Calculated properties

## Li2NaZnF6 (Fm-3m)
PBEsol results
average volume per atom: 13 Å3/atom

## monoclinic Pb₄SSe₂Te (P2/m, #10)
GFN1-xTB (tight binding) results
average volume per atom: 26 Å3/atom

## tetragonal Ag₂WTe₄ (I-42m, #121)
rev-vdW-DF2 results
average volume per atom: 32 Å3/atom

## tetragonal LaPdMnGe₂ (I-4m2, #119), P = 5 GPa
HSE06 results
average volume per atom: 19 Å3/atom

## monoclinic Ba₃Sr₃O₂Se₄ (C2, #5)
PBEsol results
average volume per atom: 28 Å3/atom

## antifluorite Mg2Ge (Fm-3m)
HSE06 results
average volume per atom: 22 Å3/atom

## orthorhombic KNaMgZnP₂ (Pmm2, #25)
PET-MAD-S 1.6 (machine-learned potential) results
average volume per atom: 22 Å3/atom

## hexagonal HfAuAl (P-62m, #189)
PET-OMat-S (machine-learned potential) results
average volume per atom: 18 Å3/atom

## Ta4NiCo (I422), +1.5% uniaxial strain along [001]
LDA results
average volume per atom: 15 Å3/atom

## In2SnS (I-42d)
PET-OMAD-S (machine-learned potential) results
average volume per atom: 31 Å3/atom

## orthorhombic Ni₂MoWGe₄Si₄ (C222, #21)
vdW-DF3-opt2 results
average volume per atom: 14 Å3/atom

## L21 TiFe₂Sn
SevenNet-l3i5 (machine-learned potential) results
average volume per atom: 14 Å3/atom
experimental value: volume = 13.96 Å³/atom (diffraction)

## orthorhombic K₂NaI₂Br (Immm, #71)
HSE06 results
average volume per atom: 39 Å3/atom

## trigonal CaRu₂S₆ (P-31m, #162)
r²SCAN results
average volume per atom: 18 Å3/atom

## hexagonal ZrS₂ (P6₃mc, #186)
r2SCAN+D3(BJ) results
average volume per atom: 23 Å3/atom

## hexagonal MgZr₆Sn (P-6m2, #187)
MS-B86bl results
average volume per atom: 22 Å3/atom

## rhombohedral Ba₂LaNbO₆ (R-3, #148), (0001) plane strained biaxially by +1.6%
r²SCAN results
average volume per atom: 16 Å3/atom
experimental value: unstrained Ba2LaNbO6 (C2/m): volume = 16.10 Å³/atom (diffraction)

## orthorhombic ScGaAlN₃ (Imm2, #44), (001) plane strained biaxially by -3%
r²SCAN results
average volume per atom: 9 Å3/atom

## tetragonal Rh₅Zn (P4/mmm, #123), (001) plane strained biaxially by +2.4%
r²SCAN results
average volume per atom: 14 Å3/atom

## rhombohedral AgYTe₂ (R3m, #160)
r2SCAN+D3(BJ) results
average volume per atom: 35 Å3/atom

## RbTlPdF3Br (Pm), -1% biaxial strain in the (001) plane
vdW-DF results
average volume per atom: 25 Å3/atom

## monoclinic BeMn₃Se₄ (Cm, #8)
r²SCAN results
average volume per atom: 23 Å3/atom

## TaNb2RuN4 (Pmm2)
HSE06 results
average volume per atom: 10 Å3/atom

## orthorhombic TiSn₃O₈ (Immm, #71)
r²SCAN results
average volume per atom: 12 Å3/atom